With r2SCAN meta-GGA, we obtain for Mg3Y4Li in R-3m, No. 166 (remark: the magnetic order is undecided) a site magnetic moment (max.) of 0.12 Bohr magnetons, a Js of 0.05 T, a magnitude of the spin polarization at the Fermi level of 1 % and a FM stabilisation energy against the most favourable competing order of 1 meV per magnetic atom.

With r2SCAN meta-GGA, we obtain for WUO5 in Pcca, No. 54 a site magnetic moment (max.) of 1.29 Bohr magnetons, a Js of 0.00 T and a FM stabilisation energy against the most favourable competing order of -30 meV per magnetic atom.

With r²SCAN+U, we obtain for triclinic FeVO4 in P-1 a site magnetic moment (max.) of 3.99 Bohr magnetons, a Js of 0.00 T and a FM stabilisation energy against the most favourable competing order of -10 meV per magnetic atom. In experiments on it, the ordered moment is 4.51 μB (for Fe, the largest of three sites, along the ellipse's major axis, at 2 K, by neutron diffraction).

Calculations on Co3Sb4O6F6 in R3 with r²SCAN+U+rVV10 yield a site magnetic moment (max.) of 2.62 Bohr magnetons, a Js of 0.00 T and a FM stabilisation energy against the most favourable competing order of -32 meV per magnetic atom.

With r2SCAN meta-GGA, we obtain for Cu4Gd4Cs2S9 in C2/m, No. 12 a site magnetic moment (max.) of 6.96 Bohr magnetons, a Js of 0.00 T and a FM stabilisation energy against the most favourable competing order of -3 meV per magnetic atom.

With r²SCAN+U+rVV10, we obtain for MoYO3 in Pnma, No. 62 a site magnetic moment (max.) of 1.66 Bohr magnetons, a Js of 0.00 T and a FM stabilisation energy against the most favourable competing order of -64 meV per magnetic atom.

Calculations on CoMn2B2 in Cmmm, No. 65 with r2SCAN meta-GGA yield a site magnetic moment (max.) of 2.71 Bohr magnetons, a Js of 1.76 T, a magnitude of the spin polarization at the Fermi level of 53 % and a FM stabilisation energy against the most favourable competing order of 52 meV per magnetic atom.

With r2SCAN meta-GGA, we obtain for pyrite-type iridium oxide a site magnetic moment (max.) of 0.28 Bohr magnetons, a Js of 0.25 T, a magnitude of the spin polarization at the Fermi level of 22 % and a FM stabilisation energy against the most favourable competing order of 12 meV per magnetic atom.

With r2SCAN meta-GGA, we obtain for Bi4Mn3ScO12 in C2 (remark: the magnetic order is undecided) a site magnetic moment (max.) of 3.29 Bohr magnetons, a Js of 0.55 T and a FM stabilisation energy against the most favourable competing order of 0.0 meV per magnetic atom.

With r2SCAN meta-GGA, we obtain for Ga2Fe6C in P4/mmm, No. 123 a site magnetic moment (max.) of 2.75 Bohr magnetons, a Js of 0.61 T, a magnitude of the spin polarization at the Fermi level of 9 % and a FM stabilisation energy against the most favourable competing order of -27 meV per magnetic atom.

With r²SCAN+U, we obtain for Ca2MnSbO6 in P21/m a site magnetic moment (max.) of 3.40 Bohr magnetons, a Js of 0.00 T and a FM stabilisation energy against the most favourable competing order of -2 meV per magnetic atom.

Calculations on Co3Th4Sb8 in P-4m2, No. 115 with r²SCAN+rVV10 (remark: the magnetic order is undecided) yield a site magnetic moment (max.) of 1.28 Bohr magnetons, a Js of 0.10 T, a magnitude of the spin polarization at the Fermi level of 0.00 % and a FM stabilisation energy against the most favourable competing order of 0.0 meV per magnetic atom.